Computed values

[r²SCAN+rVV10] Pd2AuF11 in Ibam: volume = 15 Å³ per atom
[r²SCAN+rVV10] Y2LaLi3Te6 in C2/m: volume = 29 Å³ per atom
[r2SCAN meta-GGA] RhFeSc4 in C2/c: volume = 20 Å³ per atom
[r2SCAN meta-GGA] Zn6Pt2Ir in C2/m: volume = 14 Å³ per atom
[r²SCAN+U] NiZnMg30O32 in P4/mmm: volume = 9 Å³ per atom
[r2SCAN meta-GGA] AlCu2Pd4 in P1: volume = 14 Å³ per atom
[r²SCAN+U] WSc3O7 in C222_1: volume = 11 Å³ per atom
[r²SCAN+U] V3O4F2 in Pc: volume = 11 Å³ per atom
[r2SCAN meta-GGA] BaIr4Sn6 in I-42m: volume = 22 Å³ per atom
[r²SCAN+rVV10] MgNaRb2Br5 in Cmc2_1: volume = 32 Å³ per atom
[r2SCAN meta-GGA] Pt4Pd8Y in I4/mmm: volume = 16 Å³ per atom
[r²SCAN+rVV10] K2LiCuCl6 in P21/c: volume = 23 Å³ per atom
[r²SCAN+rVV10] C10H18CuN4O14P4 in P-1: volume = 9 Å³ per atom
[r²SCAN+U] RbCrUO6 in P21/c: volume = 16 Å³ per atom; vs observed: volume = 16.04 Å³/atom (293 K, diffraction)
[r2SCAN meta-GGA] ZnSr4Si3 in Pmm2: volume = 29 Å³ per atom
[r2SCAN meta-GGA] AmCs2F6 in P-3m1: volume = 21 Å³ per atom
[r2SCAN meta-GGA] Ni4Hf3Sb4 in I-42m: volume = 20 Å³ per atom
[r2SCAN meta-GGA] CaLaRu2Ge2 in P4mm: volume = 21 Å³ per atom
[r2SCAN meta-GGA] In2AgSc3 in P4/mmm: volume = 22 Å³ per atom
[r2SCAN meta-GGA] Zn13Fe3 in Amm2: volume = 13 Å³ per atom
[r2SCAN meta-GGA] Mn3Nb5 in P4/mmm: volume = 15 Å³ per atom
[r²SCAN+rVV10] Bi5Al4Ba5 in P4nc: volume = 35 Å³ per atom
[r²SCAN+U+rVV10] RuCuI6 in C2/m: volume = 32 Å³ per atom
[r²SCAN+rVV10] Rb5HCl4 in Immm: volume = 34 Å³ per atom
[r²SCAN+rVV10] LaAsTe in P4/nmm: volume = 28 Å³ per atom; vs observed: LaAsTe (Pnma): volume = 28.05 Å³/atom (153 K, diffraction)
[r2SCAN meta-GGA] SnIr2Mg2 in Immm: volume = 18 Å³ per atom
[r2SCAN meta-GGA] YNaF4 in P4/mmm: volume = 13 Å³ per atom
[r2SCAN meta-GGA] TaBi2LaO7 in Imma: volume = 15 Å³ per atom
[r2SCAN meta-GGA] Ba4MgGe2N6 in Fddd: volume = 19 Å³ per atom
[r²SCAN+rVV10] CaKAs in P4/nmm: volume = 33 Å³ per atom
[r2SCAN meta-GGA] Zn(HSO4)2 in P21/c: volume = 11 Å³ per atom
[r2SCAN meta-GGA] L12 InLa3: volume = 33 Å³ per atom; vs observed: volume = 32.88 Å³/atom (diffraction)